{"compound": "La2TiN2TeS", "space_group": "I4mm", "method": "HSE06", "average volume per atom [Å3/atom]": 19.9}
{"compound": "BaHCl", "space_group": "P4/nmm", "method": "HSE06", "average volume per atom [Å3/atom]": 23.4, "observed": "volume = 23.29 Å³/atom (diffraction)"}
{"compound": "Mn-Fe compound MnFe3", "space_group": "P4/mmm", "method": "PET-OMat-S (machine-learned potential)", "average volume per atom [Å3/atom]": 11.2}
{"compound": "Cd3Zn3Te2S2Se2", "space_group": "Cm", "method": "PBEsol", "average volume per atom [Å3/atom]": 25.8}
{"compound": "Ba2SrFe2PbO9", "space_group": "P-3m1", "method": "SevenNet-l3i5 (machine-learned potential)", "average volume per atom [Å3/atom]": 13.8}
{"compound": "Fe-Pt-Pd-Ni compound Fe2PtPdNi2", "space_group": "P4/mmm", "method": "PET-OMat-S (machine-learned potential)", "average volume per atom [Å3/atom]": 12.8}
{"compound": "CaGe3", "space_group": "I4/mmm", "method": "r2SCAN+rVV10", "average volume per atom [Å3/atom]": 20.4}
{"compound": "Pu-Ni-Sn compound Pu2Ni2Sn", "space_group": "P4/mbm", "method": "PET-OMat-S (machine-learned potential)", "remark": "not the ground state", "average volume per atom [Å3/atom]": 19.7}
{"compound": "CuZnAs (copper zinc arsenide)", "space_group": "F-43m", "method": "r2SCAN", "average volume per atom [Å3/atom]": 15.9}
{"compound": "Fe-Co-Ni compound Fe2CoNi2", "space_group": "R-3m", "method": "r2SCAN", "average volume per atom [Å3/atom]": 11.1}
{"compound": "SnS (tin sulfide)", "space_group": "I4/m", "method": "MACE-MPA-0 (machine-learned potential)", "average volume per atom [Å3/atom]": 31.8, "observed": "SnS (Pnma): volume = 24.31 Å³/atom (diffraction)"}
{"compound": "Co-Ni-Al compound CoNi2Al4", "space_group": "C2/m", "method": "PBEsol", "average volume per atom [Å3/atom]": 12.2}
{"compound": "In2TeSe", "space_group": "P-3m1", "method": "rev-vdW-DF2", "average volume per atom [Å3/atom]": 33.1}
{"compound": "UFeAs2 (uranium iron arsenide)", "space_group": "P4/nmm", "method": "MACE-MPA-0 (machine-learned potential)", "average volume per atom [Å3/atom]": 17.7}
{"compound": "Sr2CaV2O7 (strontium calcium vanadium oxide)", "space_group": "Amm2", "method": "PBEsol", "average volume per atom [Å3/atom]": 11.8}
{"compound": "HfZr3V4C6N2", "space_group": "Pm", "method": "PBEsol", "average volume per atom [Å3/atom]": 10.4}